First-principles data

MS2 predicts that In4B4P2Sb3As3 (Fmm2) (remark: doubtful: it includes the strain energy of another functional's geometry) has an energy of mixing from In2B2PSb3 and In2B2PAs3 in the P-4m2 structure of -1.321 meV/atom. r²SCAN predicts that Bi substituting for Sc in rock-salt ScSe (Fm-3m) (1 in 16) has a density of states within about 0.4 eV of the Fermi level of 0.655 states/eV per atom. GGA-PBEsol gives a neutral vacant Pd site (site 3 of 5) in VPd14Ga (P4/mmm) (supercell size: 32 atoms, reference: pure elements) a formation energy of 1.8 eV. HSE predicts that In5SbP2S3 (Pmm2) has a mean distance from P to its 4 nearest neighbours of 2.560 Å. GGA-PBEsol predicts that Co2NiCu2 (I4mm) has an elastic constant C13 of 164.9 GPa, an elastic constant C33 of 266.5 GPa, an elastic constant C44 of 127.0 GPa, a largest spin moment on one atom of 1.665 μB, a Poisson's ratio (Hill average) of 0.314 and a longitudinal speed of sound in a polycrystal of 5.842 km/s. r²SCAN+D4 predicts that LaAg5 (F-43m) has a density of states within about 0.4 eV of the Fermi level of 0.482 states/eV per atom. r²SCAN gives a (11-20)-oriented HfTi3As2P2 surface (P3m1) (slab thickness = 8.9 Å) a density of states within about 0.2 eV of the Fermi level of 0.569 states/eV per atom. r²SCAN gives Sc incorporated on the W sublattice in WMoS2Se2 (Pmn21) (site fraction 1/4) (remark: doubtful: the moment doesn't fit the electron count, so bands are partly filled on this k-mesh) a net spin moment of the cell of 2.068 μB and a largest spin moment on one atom of 0.338 μB. GGA-PBEsol predicts that Li6TaNbO8 (Pm) (remark: doubtful) has a hole mass (harmonic mean over directions) of 4.193 m_e. GAM gives vanadium incorporated on the Mo sublattice in NbMoCr4 (F-43m) (site fraction 1/4) a density of states within about 0.4 eV of the Fermi level of 1.332 states/eV per atom. r²SCAN predicts that L12 CoNi3 (Pm-3m) has a spin polarisation near the Fermi level of -80.38 % and a largest spin moment on one atom of 1.982 μB. In experiments on CoNi3 (alloy, Fm-3m), the ordered moment is 1.9 μB (for Co, neutron diffuse scattering). r²SCAN predicts that Ca2PtPd3Si4 (P-4m2) has a density of states within about 0.4 eV of the Fermi level of 0.432 states/eV per atom. GGA-PBEsol predicts that the (100) surface of CaCoMnGe2 (I-4m2) (7.9 Å film) has a surface energy of 1.6 J/m2. r²SCAN predicts that S incorporated on the Se sublattice (site 2 of 2) in LaCu2BiO2Se2 (P4mm) (site fraction 1/8) has a lattice constant a of 3.985 Å, a lattice constant c of 8.855 Å, a mean distance from the doped site to its 4 nearest neighbours of 2.403 Å and a change in volume per atom of -0.914 %. LDA predicts that a (1 1 0)-oriented Ag2ClBr surface (I-42d) (slab thickness = 10.6 Å) has an electron affinity of 5.1 eV. PET-OMAD-S (machine-learned potential) predicts that SrPdSi3 (I4mm) has an elastic constant C44 of 56.20 GPa, a Poisson's ratio (Hill average) of 0.293, a longitudinal speed of sound in a polycrystal of 5.379 km/s, a transverse speed of sound in a polycrystal of 2.911 km/s and an elastic Debye temperature of 367.8 K. Experimentally, SrPdSi3 (I4mm) has a Debye temperature of 359 K (polycrystal, calorimetric, low-temperature heat capacity). HSE predicts that Ba4Hf3S10 (I4/mmm) has a calculated widest gap near the Fermi level of 1.451 eV and a calculated gap between filled and empty levels of 1.451 eV. B1WC gives Cd3HgSSe3 (Amm2) (remark: doubtful: it includes the strain energy of another functional's geometry) an energy of mixing from Cd4SSe3 and Hg4SSe3 in the Amm2 structure of 7.496 meV/atom. GGA-PBEsol predicts that vanadium incorporated on the Mn sublattice in LaYMn4Si4 (P4/mmm) (site fraction 1/12) has a substitution energy of 0.3 eV. HISS+SOC predicts that Nb2Co (I4/mcm) has a calculated band gap of 0.0 eV. PET-OMat-S (machine-learned potential) gives Zn incorporated on the Au sublattice in Au2AgIn2Sn (P-4m2) (site fraction 1/8) a substitution energy of 0.6 eV. PET-OMat-S (machine-learned potential) gives VCrMnSi (F-43m) a volume of 12 Å³/atom. WC predicts that Mg2Au9Zn (P4/mmm) (remark: doubtful) has a density of states within about 0.4 eV of the Fermi level of 0.295 states/eV per atom. GGA-PBEsol predicts that Hf substituting for Mo in A15 Mo3Si (Pm-3n) (16.7% Hf) has a density of states within about 0.4 eV of the Fermi level of 0.463 states/eV per atom.